Computed values

[PET-OMat-S+D3(BJ) (machine-learned potential)] C10H6Se2 (P-1), +2% biaxial strain in the (001) plane: volume = 12.0 Å³/atom; vs lab value: unstrained C10H6Se2 (P-1): volume = 12.25 Å³/atom (298 K, diffraction)
[SevenNet-0 (machine-learned potential)] LiBa2PtO6 (P4/mmm): volume = 13.8 Å³/atom
[r2SCAN] Ti2ZnGa3 (Cmmm): volume = 15.2 Å³/atom
[r2SCAN+rVV10] Ta3Ti3Ir2 (R32): volume = 16.1 Å³/atom
[r2SCAN] Zr2ScNi3 (Immm): volume = 16.3 Å³/atom
[HSE06] Nb2V3Mo (R-3m), -1% biaxial strain in the (0001) plane: volume = 15.2 Å³/atom
[r2SCAN] TlSe-type In0.5Ga0.5Te, -3% biaxial strain in the (100) plane: volume = 29.9 Å³/atom
[CHGNet 0.3.0 (machine-learned potential)] LaSmRh4Si4 (Cmmm): volume = 17.3 Å³/atom
[r2SCAN] NbMoCo (Cm): volume = 14.7 Å³/atom
[WC] Li2CdSi (F-43m): volume = 15.8 Å³/atom
[HSE06] strontium plumbate (Pm-3m): volume = 15.0 Å³/atom; vs lab value: SrPbO3 (Pnma): volume = 14.54 Å³/atom (diffraction)
[LDA] LaAsO3 (R3m) (remark: doubtful: it relaxed to a cell whose proportions differ from the given one's by over 8%): volume = 18.9 Å³/atom
[PBEsol] MnFe6 (C2/m) (remark: not the ground state; doubtful): volume = 10.0 Å³/atom
[r2SCAN] Fe4Ni5 (I4/m), at 10 GPa: volume = 10.7 Å³/atom
[PBEsol] Ti2TaMoC3 (P1): volume = 11.5 Å³/atom
[LDA] Fe2NiSi (P4/mmm): volume = 10.4 Å³/atom
[rVV10] C12F8N4S2 (C2/m): volume = 12.6 Å³/atom
[PBEsol] zeta-Mn2N (Pbcn): volume = 9.2 Å³/atom
[r2SCAN-L] Ge2Si (I4/mmm): volume = 19.8 Å³/atom
[r2SCAN] Ti6In2O (P-3m1), started as C2/m: volume = 16.2 Å³/atom
[PBEsol] IrPdGe (P4/nmm), +2% biaxial strain in the (100) plane: volume = 15.6 Å³/atom
[r2SCAN+D3(BJ)] C9H7N3OS (P-1): volume = 10.4 Å³/atom; vs lab value: volume = 10.97 Å³/atom (298 K, diffraction)
[r2SCAN] CuS (R3m): volume = 17.2 Å³/atom; vs lab value: CuS (P63/mmc): volume = 16.97 Å³/atom (diffraction)
[PBEsol] In4N3P (Cm): volume = 17.7 Å³/atom
[PBEsol] CsYCdCl6 (P312): volume = 34.2 Å³/atom
[HSE06] TlSe-type InGaSe2 (I4/mcm), +2.4% biaxial strain in the (001) plane: volume = 27.4 Å³/atom
[PBEsol] NdYIn2Al4 (P4/mmm): volume = 20.8 Å³/atom
[r2SCAN+rVV10] MnFe2Ni (P4/mmm) (remark: doubtful): volume = 12.0 Å³/atom
[EAM (force field)] L10 NiPt (P4/mmm), +1.2% biaxial strain in the (100) plane: volume = 12.7 Å³/atom
[MACE-MPA-0 (machine-learned potential)] AgAu3Bi4O8 (R-3m): volume = 18.8 Å³/atom
[PET-OMat-S (machine-learned potential)] ScAuAl (P-62c), +1.6% biaxial strain in the (10-10) plane: volume = 19.0 Å³/atom
[r2SCAN] Cd2Pb3Sn3S8 (Pmm2): volume = 24.4 Å³/atom